First-principles data

1. Al₂B₁₂CN₁₃ [#1], middle impurity pair: DFT-HSE06 computed widest gap near the Fermi level 3.711 eV, computed gap between filled and empty levels 0.948 eV
2. Sb₄Se₃S₃ [#10], free-standing 2D crystal, 2L: r2SCAN+rVV10 computed band gap 0.8 eV [experiment: Sb4Se3S3 (alloy, Pnma): band gap = 1.33 eV (nanostructure, optical absorption)]
3. ZrO2 [P42/nmc], (100) surface, 9.0 Å film: DFT-PBEsol computed smallest direct gap 3.070 eV [experiment: ZrO2 (tetragonal, P42/nmc): smallest direct gap = 5.87 eV (film, nanostructure, 5 nm layers in Al2O3 nanolaminate, Al2O3 absorption subtracted, optical transmission and reflection)]
4. Mg₃Zn₂CdO₆ [#6]: DFT-r2SCAN energy of mixing from MgZnO2 and MgCdO2 in the Pm structure 7.04 meV/atom
5. Nb2W2Mo [C2/m], (100) surface, 12.9 Å film: DFT-PBE density of states within about 0.2 eV of the Fermi level 0.610 states/eV per atom
6. LaAlO₃ [#140], (100) slab, 8.1 Å thick: PBEsol+D3 (remark: doubtful: it includes the strain energy of another functional's geometry) surface energy 1.9 J/m²
7. zinc-blende ZnS [F-43m]: DFT-r2SCAN energy of formation -1.0 eV per atom [experiment: formation enthalpy = -206 kJ/mol, or -1.068 eV/atom (zincblende, 298.15 K)]
8. GeSi2O6 [C2]: DFT-PBEsol lattice constant a 8.665 Å, lattice constant b 4.931 Å, lattice constant c 5.511 Å, density 3.171 g/cm³, mean distance to the nearest neighbour 1.639 Å, mean distance from Ge to its 4 nearest neighbours 1.741 Å
9. wurtzite-derived MgGeN₂: MACE-MPA-0 (machine-learned potential) volume 12 Å³ per atom
10. HfTaMoSi₆ [#3], W substituting for Ta, sublattice concentration 1/4: DFT-PBE density of states within about 0.4 eV of the Fermi level 0.279 states/eV per atom
11. Cd3SSeTe [Imm2]: MACE-MPA-0 (machine-learned potential) volume 31 Å³ per atom
12. Cd₂Zn₃S₃Te₂ [#160]: DFT-PBE lattice constant a 4.179 Å, lattice constant c 51.88 Å
13. Cs3TaO8 [I-42m], Cl substituting for O (site 1 of 2), 1 in 16: PBE0@PBE (remark: doubtful) computed widest gap near the Fermi level 3.520 eV
14. Ag₃Co₃Sn₂ [#166], neutral Sn-site vacancy, 32-site supercell: DFT-PBE density of states within about 0.4 eV of the Fermi level 0.903 states/eV per atom, spin polarisation near the Fermi level -59.96 %, largest spin moment on one atom 1.705 μB
15. W₇Ta [#115]: DFT-r2SCAN lattice constant a 5.082 Å, lattice constant c 5.085 Å, density 18.56 g/cm³, mean distance to the nearest neighbour 2.613 Å, mean distance from Ta to its 14 nearest neighbours 2.953 Å
16. Mg4SiGe [R-3m], neutral Ge-on-Si antisite, under +1.6% of biaxial strain in the (0001) plane ({111} on the underlying cubic axes), 24-atom cell, from the pure elements: DFT-PBE defect formation energy -0.4 eV